crystal & symmetry & theory & volume [Å³/atom] & lab value \\
\hline
La$_3$Te$_5$ & P6$_3$/mcm & r²SCAN+rVV10 & 32.7 & - \\
K$_3$AgPb$_2$O$_6$ & C2/m & r2SCAN meta-GGA & 15.6 & - \\
Zr$_5$Co$_4$Ni & P4/mmm & r2SCAN meta-GGA & 16.5 & - \\
C$_{18}$H$_{22}$Cl$_4$N$_6$O$_4$Pt & P-1 & r²SCAN+rVV10 & 10.3 & - \\
FeCo$_3$ & Pnma & r2SCAN meta-GGA & 11.1 & - \\
Cs$_2$K$_2$SI$_2$ & I4/mmm & r²SCAN+rVV10 & 48.0 & - \\
InMoO$_4$ & Cmmm & r²SCAN+U & 12.1 & - \\
TiMnRuGa & F-43m & r2SCAN meta-GGA & 14.0 & - \\
La$_2$PtGa$_7$ & P-4m2 & r2SCAN meta-GGA & 20.0 & - \\
CaCoGa2 & R-3m & r2SCAN meta-GGA & 18.9 & - \\
MoTiCa$_{2}$O$_{6}$ & P$\bar{1}$ & r²SCAN+U & 11.6 & - \\
CeVBr$_6$ & C2/m & r²SCAN+U+rVV10 & 30.6 & - \\
RuNaCs$_{2}$F$_{6}$ & Fm$\bar{3}$m & r2SCAN meta-GGA & 16.8 & - \\
CsCl-type PrCd & - & r2SCAN meta-GGA & 29.0 & volume = 27.87 Å³/atom (diffraction) \\
Ga3Sn2 & R-3m & r2SCAN meta-GGA & 22.5 & - \\
Zr2Cr4Co3C3 & C2/c & r2SCAN meta-GGA & 11.7 & - \\